Simulation summary

compound  symmetry  system  theory  remark  result  experiment
V2PtPdGa2  P-6m2, No. 187  -  DFT (LDA)  not the ground state; doubtful  density of states within about 0.2 eV of the Fermi level 0.875 states/eV per atom  -
C4H8N2S2  C2/c  -  DFT (LDA)  -  calculated smallest direct gap 3.566 eV  -
wurtzite ZnTe  P63mc  -0.8% biaxial strain in the (10-10) plane  CHGNet 0.3.0 (machine-learned potential)  -  volume 30 Å³/atom  unstrained ZnTe (P63mc): volume = 27.59 Å³/atom (diffraction)
BaPtTeS6  P-31m, No. 162  -  DFT (PBEsol)  -  energy of formation -0.4 eV/atom  -
Mn2Co2PdPt5Ni6  Fmm2, No. 42  -  PET-OMat-S (machine-learned potential)  -  energy of formation -0.2 eV/atom  -
Ta2RuCo  P4/mmm, No. 123  under 8 GPa  SevenNet-l3i5 (machine-learned potential)  -  volume 15 Å³/atom  -
TiNbMo2O6  R3, No. 146  under 10 GPa  MS0  -  density of states within about 0.2 eV of the Fermi level 0.253 states/eV per atom; spin polarisation near the Fermi level -63.32 %; largest spin moment on one atom 1.705 μB  -
CaV3O8  C2/m  -  DFT (PBEsol)  -  calculated band gap 0.0 eV  -
GeIrSi  Pnma, No. 62  -  PET-OMat-S (machine-learned potential)  -  lowest optical phonon at the zone centre (negative if imaginary) 21.63 cm⁻¹  -
lanthanum stannate pyrochlore  -  -1.5% strain applied along the [110] axis  hybrid DFT (HSE06)  -  density 6.841 g/cm³; mean distance to the nearest neighbour 2.134 Å; shortest distance from Sn to its first shell of neighbours 2.055 Å; longest distance from Sn to its first shell of neighbours 2.083 Å; mean transverse strain 0.414 %  -
AgHfBi2Te4  P2/m, No. 10  under 2 GPa  rMS-RPBEl  -  volume 28 Å³/atom  -
Pb5Sn2Se7  Immm, No. 71  Immm ordering, 43% unlike pairs  DFT (r2SCAN)  -  lattice constant a 4.337 Å; lattice constant b 6.138 Å; lattice constant c 30.39 Å; density 7.499 g/cm³; mean distance to the nearest neighbour 3.051 Å  -
LiMnSb  P4/nmm, No. 129  -  WC  not the ground state  net moment 1.3 μB/atom  -
MoWTe4  P-6m2, No. 187  -  DFT (LDA)  doubtful: it includes the strain energy of another functional's geometry  energy of formation -0.2 eV/atom  -
Hf2ZrSe4Te2  Cm  on the lattice of Hf2TiSe4Te2  DFT (LDA)  -  calculated band gap 0.0 eV  -
rock-salt rubidium fluoride  Fm-3m, No. 225  -  DFT (PBEsol)  -  mean electron mass 0.46 m_e  -